Calculated properties

Within PBEsol, MgZn2F6 in P-31m (at 12 GPa) is found to have a lowest Γ-point phonon frequency excluding acoustic modes (imaginary reported as negative) of 45.76 cm⁻¹, a one-third of the trace of the high-frequency dielectric tensor of 2.439 and a n∞ (orientational average) of 1.562.

Within EAM (force field), FePtPdNi5 in P4/mmm is found to have a mean atomic volume of 11.8 Å^3/atom.

Within PBEsol, Pb3Ge4 in R-3m is found to have a lowest Γ-point phonon frequency excluding acoustic modes (imaginary reported as negative) of 16.98 cm⁻¹.

Within r²SCAN, La4N3 in I4/mmm is found to have a ρ(300 K) of 39.3 μΩ cm.

Within PBEsol, CeFeGe3 in I4mm (under uniaxial strain of +2% in the [001] direction, other dimensions fixed) (remark: doubtful: the average over energy may be far from the value at the Fermi level itself, and can even change the other way) is found to have an average DOS within approximately ±0.2 eV of the Fermi level of 1.141 states/eV per atom.

Within SevenNet-l3i5 (machine-learned potential), BaTa2O6 in P-31m is found to have a G_Hill of 40.23 GPa, a Young's modulus (Voigt–Reuss–Hill average) of 105.8 GPa, an elastic stiffness constant C11 of 212.7 GPa, an elastic stiffness constant C12 of 113.4 GPa, an elastic stiffness constant C13 of 51.16 GPa and an elastic stiffness constant C33 of 98.61 GPa.

CsNaMoCl6 in P312 (under biaxial strain of +1.2% in the (0001) plane) was studied in r²SCAN, where its lowest Γ-point phonon frequency excluding acoustic modes (imaginary reported as negative) equals 19.36 cm⁻¹.

Mo2RuCu in Fm-3m was studied in BEEF-vdW, where its lowest Γ-point phonon frequency excluding acoustic modes (imaginary reported as negative) equals -115.5 cm⁻¹.

Within HISS+SOC, NaAg4Cl5 in I4/mmm is found to have a conduction-band effective mass of 0.33 mₑ.

Experimentally, MnGa4 (Im-3m) has an ordered moment of 0.8 μB (for Mn, at 1.5 K, by neutron powder diffraction, on a polycrystal). MnGa4 in Im-3m (at 4 GPa) was studied in rMS-RPBEl, where its average DOS within approximately ±0.4 eV of the Fermi level equals 0.264 states/eV per atom and its max. atomic spin moment ms equals 1.399 μB.

Within HSE06, MgCd3S4 in R3m is found to have a lattice constant a of 4.124 angstrom, a lattice parameter c of 40.37 angstrom, a ρ_calc of 4.102 g/cm³, a mean distance to the closest neighbouring atom of 2.510 angstrom, a smallest first-neighbour distance of magnesium of 2.448 angstrom and a largest Mg–ligand distance in the first coordination shell of 2.490 angstrom.

Within PET-OMat-S (machine-learned potential), Al5N2P3 in R3m (fixed Al5N2As3 cell) (remark: without LO-TO splitting) is found to have an ω_max(Γ) of 637 cm⁻¹.